When Mn1 Na2 O2 in C2/c is calculated with r²SCAN, the magnetic moment is 0.00 Bohr magnetons per atom. We ran GGA-PBE on Co in Fm-3m and found that its magnetic moment is 1.68 Bohr magnetons per atom. In experiments on it, the saturation moment per atom is 1.7 μB (fcc, approximate value). We ran r²SCAN on La1 O6 Ru1 Sc2 in R3 (sheared by +6.75% between the [0001] and [1-100] axes) and found that its magnetic moment is 0.10 Bohr magnetons per atom. We ran PBE+U on Gd1 Ni9 Si4 in I4/mcm and found that its magnetic moment is 0.52 Bohr magnetons per atom. We ran PBE+U on alpha-MnS in Fm-3m (remark: not the ground state) and found that its magnetic moment is 2.50 Bohr magnetons per atom. We ran DFT-LDA on Al3 Co1 Cu3 in R3m (biaxial ε∥ = +2.4%, (0001) plane) and found that its magnetic moment is 0.07 Bohr magnetons per atom. When Nb6Ni16Si7 in Fm-3m is calculated with GGA-PBE, the magnetic moment is 0.00 Bohr magnetons per atom. When RuCo3Si4 in R3 is calculated with GGA-PBE, the magnetic moment is 0.08 Bohr magnetons per atom. When NiFe in P-6m2 (+1.5% shear strain between [1-100] and [0001]) is calculated with GGA-PBEsol, the magnetic moment is 1.54 Bohr magnetons per atom. Experiment gives unstrained Fe0.5Ni0.5 (alloy, Fm-3m) a saturation moment per atom of 1.56 μB (single crystal, 300 K, disordered, volume magnetization). When RuRh2Co3 in P3m1 is calculated with DFT-LDA, the magnetic moment is 0.80 Bohr magnetons per atom. When As2 Fe1 La1 O6 in R3 (lattice fixed to that of LaSb2FeO6) is calculated with HSE, the magnetic moment is 0.50 Bohr magnetons per atom. When Heusler TiCo2Sn in Fm-3m is calculated with GGA-PBEsol, the magnetic moment is 0.49 Bohr magnetons per atom. In the lab, it shows a net moment of 0.492 μB/atom (at 5 K, by SQUID magnetometry, on a polycrystal). When LaFePtGe2 in I-4m2 is calculated with GGA-PBE, the magnetic moment is 0.47 Bohr magnetons per atom. When Ag1 Al2 Pt1 Ru2 in P4mm is calculated with GGA-PBE, the magnetic moment is 0.28 Bohr magnetons per atom. We ran PBE+U on Co1 Cr4 Fe7 O16 in P-4m2 and found that its magnetic moment is 0.61 Bohr magnetons per atom. When Ag2 Al1 Co1 in P3m1 (external pressure of 2.5 GPa) is calculated with rev-vdW-DF2, the magnetic moment is 0.25 Bohr magnetons per atom. When Sr2HfRuO6 in P4/mmm is calculated with GGA-PBEsol (remark: not the ground state; doubtful), the magnetic moment is 0.09 Bohr magnetons per atom. When VNbS4 in P21/c is calculated with r²SCAN, the magnetic moment is 0.33 Bohr magnetons per atom. We ran PBE+U on Ba5 Cr5 O14 in C2/m and found that its magnetic moment is 0.00 Bohr magnetons per atom. We ran r²SCAN on Ba5 Cr4 Mo1 O15 in Amm2 and found that its magnetic moment is 0.18 Bohr magnetons per atom. When Co1 Ni1 Ru2 in Pmmm is calculated with GGA-PBEsol, the magnetic moment is 0.34 Bohr magnetons per atom. We ran GGA-PBEsol on Co3 Ge2 Si1 Ti3 in P-6 and found that its magnetic moment is 0.02 Bohr magnetons per atom. We ran WC on B2 Fe1 Mo1 in Pmc21 and found that its magnetic moment is 0.35 Bohr magnetons per atom. When B4 Cr1 Mo1 in P6/mmm is calculated with rSCAN, the magnetic moment is 0.00 Bohr magnetons per atom. When Co1 Te2 Zn1 in P-4m2 (biaxial ε∥ = +3%, (001) plane) is calculated with BLYP, the magnetic moment is 0.00 Bohr magnetons per atom. We ran WC on Al1 Fe1 La2 O6 in Fm-3m (remark: not the ground state) and found that its magnetic moment is 0.34 Bohr magnetons per atom. We ran GGA-PBEsol on Ba2 O6 Ru1 Ti1 in P4/mmm (biaxial ε∥ = -3%, (001) plane) and found that its magnetic moment is 0.00 Bohr magnetons per atom. When LiNbO3-type MnSnO3 is calculated with GGA-PBE (remark: not the ground state), the magnetic moment is 0.99 Bohr magnetons per atom. We ran GGA-PBEsol on Bi1 Fe2 O6 Ti1 in R3 ([0001] axis strained by -2.25%, remaining dimensions unchanged) (remark: not the ground state) and found that its magnetic moment is 0.90 Bohr magnetons per atom. When Ni in I4/mmm (external pressure of 4 GPa) is calculated with WC, the magnetic moment is 0.57 Bohr magnetons per atom. In experiments on Ni (Fm-3m) at ambient pressure, the saturation moment per atom is 0.6 μB (bulk value). We ran r²SCAN on As1 Mn2 Na2 P1 in P4mm (ferromagnetic (100) planes stacked antiferromagnetically) and found that its magnetic moment is 0.00 Bohr magnetons per atom. When LiCrAsBr in P3m1 (on the lattice of LiCrAsI) is calculated with PBEsol+U, the magnetic moment is 0.75 Bohr magnetons per atom.